First-principles data

hexagonal Hf3Zr3RuSb2 (P-62m); MS0; volume: 21.0 Å³/atom
tetragonal BaPbMnZn2As2O2 (I4mm); SevenNet-0 (machine-learned potential); volume: 19.5 Å³/atom
rhombohedral K2FeSe2O6 (R-3m); B3LYP; volume: 15.8 Å³/atom
rhombohedral BaZrN2 (R-3m); DFT-PBEsol; volume: 15.5 Å³/atom
hexagonal Mo4AuGeC2 (P-6m2), [11-20] axis strained uniaxially by -2.4%; DFT-r2SCAN; volume: 13.5 Å³/atom
orthorhombic NaHg2GaS4 (Ama2); DFT-PBEsol; volume: 24.2 Å³/atom
Li6AsBi (P-6m2); WC; volume: 18.7 Å³/atom
tetragonal FeO4 (I-42m); r2SCAN+D3(BJ); volume: 13.0 Å³/atom
ThSi2-type YSi2, ε_biax = +1% in the (110) plane; SevenNet-l3i5 (machine-learned potential); volume: 19.6 Å³/atom; vs experiment: unstrained YSi2 (P6/mmm): volume 17.71 Å³/atom (diffraction)
tetragonal HoSb2O4Cl (P4/mmm); DFT-PBEsol; volume: 15.2 Å³/atom
tetragonal Sr2ZrPt3Sb4 (P-4m2), ε_biax = +1.2% in the (001) plane; CHGNet 0.3.0 (machine-learned potential) (remark: doubtful: it relaxed to a cell whose proportions differ from the given one's by over 8%); volume: 24.6 Å³/atom
orthorhombic CS2 (Cmce), ε_biax = +1.5% in the (010) plane; r2SCAN+D3(BJ); volume: 26.2 Å³/atom
Mg2AlSi2 (Immm), +1.6% uniaxial strain along [010]; DFT-PBEsol; volume: 18.0 Å³/atom
Sr2CoBiO6 (I4/m); PET-OMat-S (machine-learned potential); volume: 13.5 Å³/atom
tetragonal PtCo3Al4 (P4/mmm), [110] axis strained uniaxially by -0.75%; DFT (LDA); volume: 11.7 Å³/atom
tetragonal Pd4Ag2MgZn (P4/mmm); DFT-HSE06; volume: 15.6 Å³/atom
triclinic CdSnGePAs (P1); PET-MAD-S 1.6 (machine-learned potential); volume: 24.1 Å³/atom
hexagonal HfMoS2Te2 (P-6m2); DFT (LDA); volume: 22.0 Å³/atom
orthorhombic Cd3Pb2Se5 (Imm2); DFT-r2SCAN; volume: 32.4 Å³/atom
trigonal TiMoTaC3 (P3m1), [0001] axis strained uniaxially by -2%; MACE-MPA-0 (machine-learned potential); volume: 10.5 Å³/atom
cubic TaPt3 (Pm-3m), ε_biax = -1% in the (110) plane; EAM (force field); volume: 15.8 Å³/atom; vs experiment: unstrained TaPt3 (Pmmn): volume 15.39 Å³/atom (diffraction)
monoclinic BaCuSnF6 (C2); DFT-r2SCAN; volume: 18.0 Å³/atom
rhombohedral Sr3As2 (R-3c); optB88-vdW; volume: 37.1 Å³/atom
tetragonal Ni3Pt4Cu (P4/mmm), [001] axis strained uniaxially by +1%; PET-OMat-S (machine-learned potential); volume: 13.5 Å³/atom
cubic Ti7Ni (Im-3m); DFT-HSE06; volume: 16.0 Å³/atom
InAl2BSb4 (P-4m2); DFT-r2SCAN; volume: 27.9 Å³/atom
trigonal Ge3Si2C (P3m1), [0001] axis strained uniaxially by +3%; PET-OMAD-S (machine-learned potential); volume: 18.3 Å³/atom
monoclinic CsNaZnS2 (C2/c); DFT-PBEsol; volume: 25.8 Å³/atom
cubic CsVN2 (Fd-3m), [110] axis strained uniaxially by +0.5%; DFT-HSE06; volume: 17.8 Å³/atom
tetragonal Sr2RuS4 (I4/mmm); DFT-PBEsol; volume: 22.0 Å³/atom
orthorhombic SnH3Cl (Cmc21); rVV10; volume: 16.9 Å³/atom
tetragonal K2MoOCl5 (I4mm); DFT-r2SCAN; volume: 25.6 Å³/atom; vs experiment: K2MoOCl5 (Pnma): volume 25.21 Å³/atom (diffraction)